Calculated properties

K$_{4}$CuCrS$_{4}$ (No. 23) (biaxially strained by +2% in the (001) plane) was studied in DFT-PBEsol, where its volume equals 25 Å³/atom. Ta2NbCrN4 (P3m1) (-1.5% biaxial strain in the (11-20) plane) was studied in SevenNet-0 (machine-learned potential) (remark: doubtful: it relaxed to a cell whose proportions differ from the given one's by over 8%), where its volume equals 12 Å³/atom. TiPdSi$_{4}$ (No. 166) was studied in DFT-PBE, where its volume equals 16 Å³/atom. ordered NbWS$_{2.5}$Se$_{1.5}$ (No. 156) was studied in PBE+D3(BJ), where its volume equals 19 Å³/atom. In7P3Sb4 (Imm2) was studied in MACE-MPA-0 (machine-learned potential), where its volume equals 32 Å³/atom. Within DFT-PBEsol, ordered Rb$_{0.4}$K$_{0.6}$Cl (No. 12) (biaxially strained by +1.2% in the (010) plane) is found to have a volume of 28 Å³/atom. SrCaGaTaO$_{6}$ (No. 82) was studied in DFT-r2SCAN, where its volume equals 12 Å³/atom. ordered Hf$_{0.5}$Zr$_{0.5}$As$_{2}$ (No. 31) was studied in revPBE, where its volume equals 20 Å³/atom. Within revPBE, orthorhombic tridymite (SiO2) (C2221) (+4.5% uniaxial strain along [010]) is found to have a volume of 17 Å³/atom. As measured, unstrained SiO2 (C2221) has a volume of 15.08 Å³/atom (diffraction). Within DFT-PBE, Co$_{3}$AuSb$_{8}$ (No. 148) is found to have a volume of 22 Å³/atom. Ca2CuO3 (Immm) was studied in MACE-MPA-0 (machine-learned potential), where its volume equals 13 Å³/atom. In the lab, Ca2CuO3 (Immm) shows a volume of 12.56 Å³/atom (diffraction). TbMo$_{2}$CrFe$_{9}$ (No. 44) was studied in DFT-PBE, where its volume equals 13 Å³/atom. Within DFT-PBEsol, NbWCr2N2 (P4mm) is found to have a volume of 11 Å³/atom. Within DFT-r2SCAN, TaNb$_{2}$N$_{3}$ (No. 8) is found to have a volume of 11 Å³/atom. Within PET-MAD-S 1.6 (machine-learned potential), CdHgTe2 (P-4m2) is found to have a volume of 35 Å³/atom. Within DFT-PBEsol, MnFeNi6 (Pmm2) is found to have a volume of 11 Å³/atom. Li6NCl3 (I4/m) was studied in PBEsol+D3(BJ), where its volume equals 14 Å³/atom. Zr$_{2}$TiO$_{6}$ (No. 164) (pressure: 6 GPa) was studied in rigid-ion Morse (force field), where its volume equals 10 Å³/atom. Within SevenNet-0 (machine-learned potential), Ag$_{2}$Cu$_{2}$Al (No. 107) is found to have a volume of 15 Å³/atom. WMoN2 (Pmm2) was studied in DFT-r2SCAN, where its volume equals 10 Å³/atom. Within PBE+D3(BJ), ordered InTe$_{0.25}$Se$_{0.375}$S$_{0.375}$ (No. 6) (biaxially strained by +0.5% in the (001) plane) is found to have a volume of 30 Å³/atom. Within DFT-PBEsol, LiNa2SbI6 (P4/m) is found to have a volume of 37 Å³/atom. Within DFT-PBE, SnSi$_{5}$Ge$_{6}$ (No. 5) (+1% [010] uniaxial strain) is found to have a volume of 23 Å³/atom. Within BLYP, PdFe (Pm-3m) (remark: not the ground state) is found to have a volume of 15 Å³/atom. Sr$_{2}$TiRuO$_{6}$ (No. 123) (pressure: 4.5 GPa) was studied in DFT-PBEsol (remark: doubtful), where its volume equals 12 Å³/atom. HfTa2C3 (Immm) was studied in SevenNet-l3i5 (machine-learned potential), where its volume equals 12 Å³/atom. Within revPBE, PdPtTe$_{2}$ (No. 164) is found to have a volume of 23 Å³/atom. Within DFT-r2SCAN, Pb$_{3}$ZrRu$_{2}$O$_{9}$ (No. 65) is found to have a volume of 13 Å³/atom. CdPbAsCl (No. 156) (pressure: 1.5 GPa) was studied in rev-vdW-DF2, where its volume equals 26 Å³/atom. GeSe2 (P3221) was studied in PBE+D3(BJ), where its volume equals 26 Å³/atom. Within rev-vdW-DF2, Ge2S3Se (P3m1) is found to have a volume of 21 Å³/atom. Within DFT-PBEsol, AgHgN (No. 187) is found to have a volume of 18 Å³/atom.